{"compound": "froodite (Bi₂Pd)", "method": "PBE", "mean density of states in a window of roughly ±0.4 eV centred on E_F [states/eV per atom]": 0.433}
{"compound": "CsAlS₂", "space_group": "C2/c", "method": "r2SCAN", "enthalpy of formation [eV atom⁻¹]": -1.6}
{"compound": "yttrium nitride", "space_group": "P6₃/mmc", "system": "O on the N site, 1 in 24", "method": "r2SCAN", "substitution energy E_sub [eV]": -2.8}
{"compound": "(100) HfWO₄ surface", "space_group": "Pmn2₁", "system": "6.1 Å film", "method": "PBE", "specific surface energy [J/m2]": 0.9}
{"compound": "Ga3Al2P4As", "space_group": "Imm2", "system": "(100) surface, 7.9 Å film", "method": "SCAN", "E_vac − E_VBM [eV]": 5.7}
{"compound": "(100) In₃Ga₂As₅ surface", "space_group": "Imm2", "system": "6.3 Å film", "method": "WC", "E_vac − E_VBM [eV]": 5.0}
{"compound": "Mg₂GeSnN₄", "space_group": "Pc", "method": "PBEsol", "average nearest-neighbor distance around Sn (CN = 4) [Å]": 2.052}
{"compound": "TaC", "space_group": "F-43m", "system": "(110) surface, 3.4 Å film", "experiment": "TaC (Fm-3m): work function = 4.38 eV", "method": "rev-vdW-DF2", "E_vac − E_F [eV]": 4.7}